DFT (PBE) gives SnPbSc<sub>2</sub>O<sub>6</sub> in R-3 a formation energy of -2.37 eV/atom.

DFT (PBE) gives ordered GaP<sub>0.2</sub>As<sub>0.8</sub> in R3m (at the lattice parameters of In<sub>5</sub>PAs<sub>4</sub>) a nearest-neighbor distance averaged over all atoms of 2.639 Å and an average distance from the Ga site to its 4 nearest neighbors of 2.660 Å.

PBE+D3(BJ) gives Pt2SSe3 in P-1 a density of states within about 0.4 eV of the Fermi energy of 0.231 states/eV per atom and an energy difference ΔE with respect to the Pm ordered configuration of 0.264 meV atom⁻¹.

DFT (PBEsol) predicts that GaCo<sub>3</sub>Mn<sub>3</sub>Ge in P4mm (+1% [001] uniaxial strain) has a density of states within about 0.2 eV of the Fermi energy of 0.904 states/eV per atom, a spin polarization near the Fermi level of 4.08 %, a largest single-site spin moment (m<sub>max</sub>) of 2.231 μ_B, a strain energy E<sub>s</sub> of 0.148 meV atom⁻¹ and a tension-positive uniaxial stress of 0.402 GPa.

hybrid DFT (HSE06) gives MnCsSb in P4/nmm a net magnetization of 0.00 μB per atom.

HSE06@PBE predicts that ordered GaAs<sub>0.25</sub>P<sub>0.75</sub> in P-43m (+1.2% [110] uniaxial strain) has a calculated direct band gap of 1.836 eV.

DFT (PBE) gives SnZrBa<sub>2</sub>O<sub>6</sub> in P4/mmm (remark: doubtful) a harmonic average of the effective mass of holes over crystal directions of 1.394 mₑ.

PBE+D3(BJ) predicts that ordered GaSe<sub>0.625</sub>S<sub>0.375</sub> in P3m1 (-4.5% biaxial strain parallel to (0001)) (remark: doubtful) has a strain energy E<sub>s</sub> of 39.09 meV atom⁻¹.

MACE-MPA-0 (machine-learned potential) gives PbSnSi<sub>2</sub>O<sub>8</sub> in Pmmm (remark: without LO-TO splitting) an ω<sub>max</sub>(Γ) of 814 cm^-1.

DFT-LDA predicts that ordered Hf<sub>0.75</sub>Ti<sub>0.25</sub>O<sub>2</sub> in P-4m2 has a V/N of 10.3 Å^3/atom.

DFT (PBEsol) predicts that V<sub>2</sub>CrInO<sub>8</sub> in C2/m (-2% biaxial strain parallel to (001)) has a net magnetization of 0.25 μB per atom.

rev-vdW-DF2 predicts that Ge2Sc2S5 in P-3m1 has a harmonic average of the effective mass of holes over crystal directions of 0.552 mₑ.

DFT (PBE) predicts that NbO<sub>2</sub> (niobium dioxide) in I4<sub>1</sub>/amd (-1.5% biaxial strain parallel to (001)) has a V/N of 11.7 Å^3/atom. In the lab, unstrained NbO2 (I41/a) shows a volume of 11.69 Å³/atom (diffraction).

DFT (PBEsol) predicts that ZnMg<sub>2</sub>O<sub>3</sub> in P-3m1 (+0.75% biaxial strain parallel to (0001)) has a lattice constant a of 3.019 Å, a c of 7.279 Å, a crystal density of 4.682 g cm⁻³, a nearest-neighbor distance averaged over all atoms of 2.114 Å, a shortest bond length from Mg to its first coordination sphere of 2.105 Å and a distance from Mg to its farthest first-shell neighbor of 2.122 Å.

DFT (PBEsol) gives ordered Ge<sub>0.25</sub>Si<sub>0.75</sub>O<sub>2</sub> in C2 (+1.6% strain along [010], no Poisson relaxation) an average electron effective mass of 0.61 mₑ.

DFT (r2SCAN) gives PbTaS<sub>2</sub> in P6<sub>3</sub>/mmc a formation energy of -1.03 eV/atom.

DFT (PBEsol) predicts that TaW<sub>2</sub>HfO<sub>8</sub> in P2/m has a formation energy of -2.39 eV/atom.

rigid-ion Morse (force field) predicts that tetragonal barium titanium oxide (+2% biaxial strain parallel to (001)) (remark: doubtful) has a V/N of 13.1 Å^3/atom. In the lab, unstrained BaTiO3 (P4mm) shows a volume of 12.86 Å³/atom (diffraction).

DFT (PBEsol) gives ZrSiS in P4/nmm a V/N of 16.5 Å^3/atom. When it is measured, the volume is 16.95 Å³/atom (diffraction).

SevenNet-0 (machine-learned potential) predicts that ZrHfPb<sub>2</sub>O<sub>6</sub> in R3m has a V/N of 15.0 Å^3/atom.

DFT (PBEsol) predicts that MgCd2ZnSe4 in R3m has a Θ<sub>D</sub> (elastic) of 209.1 K.

DFT (PBE) predicts that CdCaF<sub>4</sub> in R-3m (+2.25% biaxial strain parallel to (10-10)) (remark: doubtful) has a harmonic average of the effective mass of holes over crystal directions of 3.917 mₑ.

DFT (PBE) gives HfGe3O8 in Amm2 (remark: doubtful: it includes the strain energy of another functional's geometry) a formation energy of -1.89 eV/atom.

DFT (PBE) gives ScAuO<sub>2</sub> in R-3m a calculated band gap of 1.79 eV.